Computed values

indium gallium nitride InGaN₂ (P3m1) | HSE06 | theoretical widest gap in the density of states around EF: 1.219 eV | theoretical HOMO-LUMO energy gap ΔEHL: 1.219 eV [experiment: In0.5Ga0.5N (alloy, wurtzite, P63mc): band gap = 1.75 eV (film, 295 K, optical absorption)]
MgAl (Fd-3m), (001) surface, 6.4 Å film | LDA | E_vac − EF: 4.1 eV
InAlAsSb (R3m), (112̄0)-oriented surface, thickness t = 8.7 Å | r2SCAN | ionization energy: 5.2 eV
rock-salt yttrium arsenide, (001)-oriented surface, thickness t = 23.0 Å | r2SCAN | surface formation energy: 0.7 J/m²
magnesium cadmium zinc oxide Mg₂CdZn₃O₆ (R3) | r2SCAN (remark: doubtful) | directional harmonic mean hole mass ⟨1/mh*⟩⁻¹: 0.766 m₀
In₃Ga₂P₃As₂ (Cm), neutral antisite Ga on the In sublattice (Ga(In)) (next to 1 As and 3 P), 30-atom cell, μi = μi(pure element) | r2SCAN+SOC (remark: doubtful: it includes the strain energy of another functional's geometry) | ΔEf: 0.0 eV
MnFeSSe (Pmm2), two-dimensional structure, 1-layer-thick film | r2SCAN (remark: doubtful) | E_vac − EF: 4.8 eV
wolframite-type indium tantalate, neutral In vacancy (V(In)), 24 atoms per supercell | PBEsol | net μ_spin per cell: 3 Bohr magnetons | maximum site-projected spin moment: 0.560 Bohr magnetons
SiCO4 (P21), B substituting for C, 1 in 4 | PBEsol | theoretical widest gap in the density of states around EF: 6.104 eV | theoretical HOMO-LUMO energy gap ΔEHL: 0.000 eV
germanium-I, (110)-oriented surface, hydrogen-terminated film, 10.2 Å thick | r2SCAN | theoretical band gap Eg: 1.0 eV
germanium dioxide (P4₃2₁2) | PBEsol | ω_max(Γ) of the simulation cell: 909.2 cm-1
InAlB2P4 (R3m), neutral P vacancy (next to 1 Al and 3 B), 32-atom cell, from the pure elements | r2SCAN | ΔEf: 3.5 eV